DFT results

scandium hafnium nitride (Sc3Hf3N5) [C2/m], (101)-oriented surface | DFT (r2SCAN) | workfunction 2.57 eV
TiCuSn [P63mc] | r²SCAN+rVV10 | density 7.69 g/cc | decomposition energy (negative if stable) 9 meV per atom | atomization energy per atom 4.44 eV per atom | total density of states (TDOS) at E_F 0.40 per eV per atom
La-Rh-In compound La2Rh4In3 [Cmce] | DFT (r2SCAN) | intraband plasma energy at the r2SCAN level 2.19 eV | r2SCAN square-wire resistivity ρ (w = 8 nm, T = 300 K) 100.6 uOhm cm | r2SCAN electron-phonon resistivity at 77 K in the Ziman approximation 16.72 uOhm cm | τ_Drude (300 K, r2SCAN) 12.5 fs | temperature coefficient of the phonon-limited resistivity at 300 K in r2SCAN 0.345 % per K | ratio of the resistivity along the least conductive direction to that along the most conductive 1.25
barium indium oxide (Ba3In2O6) [I4/mmm], (100)-oriented surface | DFT (r2SCAN) | γ_surf 0.82 J m⁻²
Y2TiO5 [Pnma] | r²SCAN, of the electrons alone, at long wavelengths | birefringence Δn 0.170 | refractive index 2.292
Tl3In5Se8 [P422] | hybrid DFT (HSE06) | calculated E_gap 0.85 eV
tantalum niobium carbide (Ta2NbC3) [Immm] | DFT (r2SCAN) | V/N 11.2 Å3/atom
Ga2TeS2 [I4_1md] | AMSET without the carriers' screening of phonons (r²SCAN's bands fitted to HSE06's, with spin-orbit coupling) | fraction of hole scattering due to polar phonons in the pure crystal at 900 K 95 % | AMSET p-type PF_best/PF_worst at 900 K and the optimal doping for the best axis 1.4 | doping-optimised p-type AMSET power factor along the most favourable axis at 900 K 3.9 μW/(cm K²) | AMSET electrical conductivity at 900 K for a hole concentration of 10¹⁹ cm⁻³ 1 S/cm | AMSET carrier mobility at a p-type doping level of 10¹⁹ cm⁻³ and T = 900 K 1 cm² V⁻¹ s⁻¹
indium aluminum nitride (InAlN2) [Pna2_1] | Boltzmann equation in r²SCAN | off-diagonal share of the lattice thermal conductivity at 300 K from r2SCAN Boltzmann transport 0.20 % | r2SCAN anisotropy ratio (max/min) of the lattice thermal conductivity κ_L at 300 K 1.08 | κ_lat along the lowest-conductivity axis (T = 300 K, r²SCAN) 49.74 W/m-K | r2SCAN average phonon linewidth-to-frequency ratio at 300 K 0.4 % | average lattice thermal conductivity at 300 K from the Boltzmann transport equation with r2SCAN 52.06 W/m-K
silver cadmium tin telluride (Ag2CdSnTe4) [I-4] | hybrid DFT (HSE06) | calculated E_g^dir 0.81 eV | density 5.81 g/cc | decomposition energy (negative if stable) -11 meV per atom
Sr-Hg-In compound SrHg2In2 [I4/mmm] | DFT (r2SCAN) | density 8.74 g/cc | decomposition energy (negative if stable) -6 meV per atom | total density of states (TDOS) at E_F 0.38 per eV per atom
iron gallium titanium oxide (Fe6GaTi5O18) [P1] | r²SCAN+U | maximum on-site magnetic moment 3.87 μB | magnetisation μ_0M 0.56 T | ferromagnetic stabilization energy relative to the lowest competing magnetic order -39 meV per magnetic atom
Mo2SeS3 [P3m1] | r²SCAN+rVV10 | rigidity modulus 39 GPa | Young's modulus (Y) 94 GPa
GaCrO3 [C2/c], (53-1) surface | r²SCAN+U | γ_surf 1.34 J m⁻²
spinel zinc gallate [Fd-3m] | HSE06 with independent particles, at long wavelengths | long-wavelength birefringence in the independent-particle approximation with HSE06 bands 0.000 | n(0) (HSE06, IPA) 1.85 [experiment: refractive index = 2.074 (spinel, single crystal, at 300 nm, ellipsometry)]
Sc3Al [P63/mmc], (0001) surface | DFT (r2SCAN) | workfunction 3.77 eV
Sc5SbTe4 [R-3m] | DFT (r2SCAN) | lowest principal value of ρ_e-ph at 300 K from the r2SCAN functional 41.53 uOhm cm | resistivity ratio of the least conductive to the most conductive direction at the r2SCAN level 1.03 | r2SCAN electron-phonon resistivity at 77 K in the Ziman approximation 6.70 uOhm cm | temperature coefficient of the phonon-limited resistivity at 300 K in r2SCAN 0.361 % per K | τ_Drude (300 K, r2SCAN) 13.2 fs | intraband plasma energy at the r2SCAN level 2.96 eV
Fe-Rh compound Fe7Rh [Im-3m], (110)-oriented surface | DFT (r2SCAN) | γ_surf 2.43 J m⁻²
V6GeSi [Pm-3], (321)-oriented surface | DFT (r2SCAN) | γ_surf 2.50 J m⁻²
WC-type vanadium mononitride | DFT (r2SCAN) | degree of cancellation of the positive thermal expansivity contribution by negative-γ phonon modes at T = 300 K (r2SCAN meta-GGA) 0.00 % | r2SCAN full-QHA average linear CTE at 300 K 4.9 ppm/°C [experiment: VN (Fm-3m): linear thermal expansion coefficient = 8.1 10⁻⁶/K (293 to 1373 K, porosity 4.5%)]
calcium zirconium oxide (Ca4ZrO6) [R-3c] | DFT (r2SCAN) | κ_L along a at 300 K (BTE, r2SCAN) 1.65 W/m-K | BTE-calculated b-direction phonon thermal conductivity κ_ph at 300 K in r2SCAN 1.65 W/m-K | lattice thermal conductivity along the c axis at 300 K (BTE, r2SCAN) 2.97 W/m-K | Λ at κ_cum/κ_L = 0.5 (r2SCAN phonon BTE, 300 K) 3.9 nm | κ_L (avg., isotopically pure, 300 K, r2SCAN-BTE) 2.09 W/m-K | four-phonon scattering rate of heat-carrying phonons normalized to their total rate at 300 K (Boltzmann equation, r2SCAN functional) 17.2 %
γ-ferrous orthosilicate [Fd-3m] | r²SCAN+U | magnetic moment 0.00 μB/atom
layered hexagonal MgMoN2 | a thermal average over PBEsol's bands (fitted to HSE06's) | valence-band conductivity effective mass based on HSE06 bands 0.432 m₀
Y-Ru-In compound Y4RuIn3 [P4/mmm] | Meep, on r²SCAN | wire-grid extinction ratio (ER) at λ = 365 nm 27.1 dB | WGP transmittance at 365 nm 66 %
chalcopyrite magnesium silicon phosphide, start: r²SCAN | G0W0 from r²SCAN | lowest direct r2SCAN+G0W0 bandgap 2.29 eV | lowest direct bandgap relative to the fundamental bandgap (one-shot GW from r2SCAN) 0.00 eV [experiment: band gap = 2.34 eV (chalcopyrite, UV-vis-NIR transmittance)]
NaMgBO3 [C2/c] | hybrid DFT (HSE06) | V/N 10.0 Å3/atom [experiment: volume = 10.02 Å³/atom (295 K, diffraction)]
K3LaTe2O9 [P6_3/mmc] | DFT (r2SCAN) | rigidity modulus 29 GPa | Young's modulus (Y) 78 GPa
2H-WSe2 [P63/mmc] | r²SCAN+rVV10 | rigidity modulus 38 GPa | Young's modulus (Y) 92 GPa [experiment: WSe2 (P63/mmc): Young's modulus = 258.6 GPa (monolayer)]
mercury tin sulfide (HgSnS3) [P2_1/m] | DFT (r2SCAN) | magnetic moment 0.00 μB/atom
zinc beryllium selenide (ZnBeSe2) [I-42d], temperature: 300, carriers: holes, doping: 19 | DFT (r2SCAN) | AMSET p-type PF_best/PF_worst at 300 K and the optimal doping for the best axis 1.1 | peak p-type ZT at 300 K with an assumed lattice thermal conductivity 0.32 | hole deformation potential Ξ_h 1.6 eV | electronic dielectric constant supplied to AMSET 6.0 | ε_static as supplied to AMSET 8.6
Sc-Zn compound Sc2Zn [Pnma] | r²SCAN, with independent particles | thin-film extinction coefficient (k) at λ = 248 nm 1.46 | film n at 248 nm 1.43
calcium bismuth telluride (CaBi2Te4) [R-3m] | vdW-DF3-opt2 | V/N 34.0 Å3/atom